DFT results

formula, symmetry, system, theory, remark, result, measured
BiPO4, Cmcm, +0.75% biaxial strain in the (010) plane, HSE06@PBE, -, theoretical E_gap 5.18 eV, "unstrained BiPO4 (P21/c): band gap 3.92 eV (powder, diffuse reflectance)"
CaSrTi2O6, "P4mm, tetragonal", ε_biax = -3% in the (001) plane, rigid-ion Morse (force field), doubtful: it relaxed to a cell whose proportions differ from the given one's by over 8%, E_strain 20.61 meV per atom; avg. in-plane stress (+ = tension) -9.896 GPa, -